DFT results

BiBr₃ (bismuth bromide) in R3̄c was studied in r2SCAN+rVV10, where its volume equals 33.3 Å^3/atom. Measurements on BiBr3 (C2/m) find a volume of 36.37 Å³/atom (diffraction).
Within r2SCAN+rVV10, cubic CsK₂Sb is found to have a volume of 39.0 Å^3/atom.
HfTiZnB₂ (hafnium titanium zinc boride) in Amm2 was studied in DFT-r2SCAN, where its volume equals 12.1 Å^3/atom.
Ba₂InO₃Br in P4/nmm was studied in r2SCAN+rVV10, where its volume equals 19.8 Å^3/atom.
LaPtGe (lanthanum platinum germanide) in I4₁md was studied in r2SCAN+rVV10, where its volume equals 22.8 Å^3/atom.
K₂PtBr₄ (potassium platinum bromide) in P4/mmm was studied in rev-vdW-DF2, where its volume equals 33.0 Å^3/atom.
Within DFT-r2SCAN, intermetallic LuTl₃ in Pm3̄m is found to have a volume of 25.8 Å^3/atom. As measured, LuTl3 (Pm-3m) has a volume of 24.94 Å³/atom (diffraction).
Within DFT-r2SCAN, LiRh₂P₂ (lithium rhodium phosphide) in P4̄m2 is found to have a volume of 17.9 Å^3/atom.